DFT results

- Al3CNi9 (space group P4/mmm, tetragonal): r2SCAN V/N 10.8 Å³/atom
- BrCl4K5 (space group C2/m, monoclinic): r²SCAN+rVV10 V/N 31.2 Å³/atom
- Ac2Cs3O6Pr (space group C2/m, monoclinic): r2SCAN V/N 22.2 Å³/atom
- Mg6Rh5 (space group Immm, orthorhombic): r2SCAN V/N 16.0 Å³/atom
- Ni5PtZn2 (space group Cmmm, orthorhombic): r2SCAN V/N 11.7 Å³/atom
- CaMgGa2 (space group Pnma): r2SCAN V/N 22.9 Å³/atom
- MnNi9Y2 (space group P4/mmm, tetragonal): r2SCAN V/N 13.1 Å³/atom
- As7BrCuPS7 (space group P2_1/c, monoclinic): r²SCAN+rVV10 V/N 25.9 Å³/atom; vs experiment: volume 25.70 Å³/atom (123 K, diffraction)
- Be5Co6Si (space group Cmmm, orthorhombic): r2SCAN V/N 8.8 Å³/atom
- InLa2Zn (space group Pmm2, orthorhombic): r2SCAN V/N 28.2 Å³/atom
- AgSnZn (space group C2/m, monoclinic): r2SCAN V/N 20.1 Å³/atom
- IInO6Pb (space group P312, trigonal): r2SCAN V/N 15.0 Å³/atom
- LaSc3Te6 (space group P21/m): r²SCAN+rVV10 V/N 30.0 Å³/atom
- Au2GaZn8 (space group C2/m, monoclinic): r2SCAN V/N 15.3 Å³/atom
- Al2Cu2NiPdTi2 (space group P-4m2, tetragonal): r2SCAN V/N 13.6 Å³/atom
- La2Ni15Ag2 (space group R-3m): r2SCAN V/N 13.4 Å³/atom